DFT results

## trigonal Sb2Si2Te5 in P-3m1
Meep, on r²SCAN+D4 with the gap of HSE06 results
wire-grid PER at 193 nm: 13.9 dB
transmission of the wire grid at 193 nm: 25 %

## Pd in Fm-3m, (211) surface
r2SCAN results
surface energy per unit area: 1.76 J/m²
measured: Pd (fcc, Fm-3m): mean surface energy = 2.1 J/m²

## TaSe5 in Cmcm
r²SCAN+D4 results
volume: 25.1 Å3/atom

## CsNdHgTe3 in Cmcm, (041) surface
r²SCAN+rVV10 results
surface energy per unit area: 0.37 J/m²

## orthorhombic K2Zn3GeP4 in C222
r²SCAN+rVV10 results
formation energy: -0.39 eV/atom

## trigonal CaSiTeO6 in P312
revTPSS results
volume: 12.0 Å3/atom

## cubic Mg16Al12Sn in I-43m
r2SCAN results
formation energy: 0.01 eV/atom

## triclinic FeSi4P4 in P1
r2SCAN results
formation energy: -0.27 eV/atom

## tetragonal Sc3Mg2Zr in P4/mmm
r2SCAN results
net spin moment: 0.00 μB/atom

## Zn2GaO2N in P63mc, temperature: 300
HSE06 results
lattice thermal conductivity along the c axis at 300 K (BTE, HSE06): 41.33 W m-1 K-1

## A15 V3Si in Pm-3n
PBEsol results
G: 50 GPa
Young's modulus: 139 GPa
measured: Young's modulus = 213 GPa (ultrasonic)

## tetragonal MgZn2P2 in P4_2/nmc, temperature: 300
r²SCAN+rVV10 results
c-axis lattice thermal conductivity at 300 K from the Boltzmann transport equation with r2SCAN: 2.11 W m-1 K-1

## ZrNi2Si2 in I4/mmm, (112) surface, no spin
r2SCAN results
E_vac − EF: 4.65 eV

## Cu2Al2Se3S in C2
r2SCAN results
formation energy: -0.80 eV/atom

## orthorhombic NdGeSi in Imma, (105) facet
r2SCAN results
E_vac − EF: 3.69 eV

## NaCl-type BaTe
PBEsol results
formation energy: -1.79 eV/atom
measured: formation enthalpy = -64.4 kcal/mol (298 K)

## orthorhombic CuTaS3 in Pnma
HSE06+D3 results
calculated energy gap: 1.15 eV
measured: band gap = 1.24 eV (photoluminescence)

## orthorhombic La2SbS5 in Pbam
HSE06 results
volume: 22.8 Å3/atom

## MoMn3B4 in Pm
r2SCAN results
formation energy: -0.46 eV/atom

## hexagonal LuAl3C3 in P6_3/mmc
strained cells' stresses (r²SCAN+rVV10) results
longitudinal (P-wave) modulus fed into AMSET: 380 GPa

## monoclinic La2Al2Sn3 in C2/m
r2SCAN results
net spin moment: 0.00 μB/atom

## monoclinic Zn3Te2Se in Cc
AMSET without the carriers' screening of phonons (r²SCAN's bands fitted to HSE06's, with spin-orbit coupling) results
AMSET-calculated hole mobility μh at 600 K: 28 cm² V⁻¹ s⁻¹
maximum p-type power factor at 600 K from AMSET: 13.0 μW/(cm K²)
S (AMSET, p = 10¹⁹ cm⁻³, T = 600 K): 377 μV K⁻¹
dimensionless figure of merit at 600 K, optimized over hole concentration, for an assumed phonon thermal conductivity: 0.53
AMSET hole mobility along the second-best axis at 600 K: 26 cm² V⁻¹ s⁻¹
hole POP scattering rate at 600 K (undoped crystal): 101.6 per ps

## beta-GeSe2 in P2_1/c
a photodiode's simulation (drift-diffusion, with HSE06's gap and AMSET on r²SCAN's bands) results
photodiode cut-off frequency: 1.00 GHz
product of 3 dB bandwidth and QE: 1.00 GHz
saturation current density J_sat: 38.3 A/cm²
quantum efficiency under 355 nm illumination: 100 %

## Pb2SeS in R-3m, temperature: 300
Boltzmann equation in PBEsol results
average phonon thermal conductivity at 300 K from Boltzmann transport with the PBEsol functional: 1.55 W m-1 K-1
smallest eigenvalue of κ_lat (PBEsol, phonon BTE, T = 300 K): 1.48 W m-1 K-1
lattice thermal conductivity anisotropy κ_max/κ_min at 300 K (PBEsol, BTE): 1.14
PBEsol-BTE average phonon linewidth normalized by frequency at 300 K: 6.34 %
fraction of lattice thermal conductivity due to wave-like tunneling at 300 K from the Boltzmann transport equation with PBEsol: 11.66 %

## antiperovskite Nd3PbN in Pm-3m
r2SCAN results
remark: 4f moments left out
net spin moment: 0.00 μB/atom

## PdAl in P213
r2SCAN results
line resistivity at 8 nm linewidth and 300 K (square cross-section, r2SCAN with any spin-orbit coupling correction): 36.1 μΩ-cm
τ_Drude(300 K): 20.6 fs
phonon contribution to the resistivity at 77 K from Ziman's formula with the r2SCAN functional and any spin-orbit coupling (SOC) correction: 1.79 μΩ-cm
Drude plasma frequency calculated with r2SCAN: 4.22 eV
relative increase in electron-phonon resistivity with temperature at 300 K in r²SCAN (spin-orbit correction included, if any): 0.380 % per K
resistivity anisotropy ρ_max/ρ_min (r2SCAN, with any spin-orbit correction): 1.00

## rhombohedral Pr2MgGeO6 in R-3
HSE06 results
density: 6.86 g cm⁻³
E_compound − E_competing phases: 3 meV atom⁻¹

## rhombohedral Li5MgIn2 in R-3m
PBEsol results
electrical resistivity of a square nanowire 8 nm wide at 300 K: 23.0 μΩ-cm

## tetragonal CdZnGe2P4 in I-4
r²SCAN+rVV10 results
volume: 20.9 Å3/atom

## trigonal YSc2S3 in P-3m1
isotropic Eliashberg theory in r²SCAN results
superconducting transition temperature from isotropic Eliashberg theory: 7.0 K

## zircon GdVO4
r2SCAN results
volume: 13.8 Å3/atom
measured: volume = 13.63 Å³/atom (diffraction)

## cubic ScPb3 in Pm-3m
r2SCAN results
density: 10.12 g cm⁻³
E_compound − E_competing phases: 97 meV atom⁻¹
atomization energy per atom: 3.28 eV/atom
density of states at the Fermi energy: 0.71 per eV per atom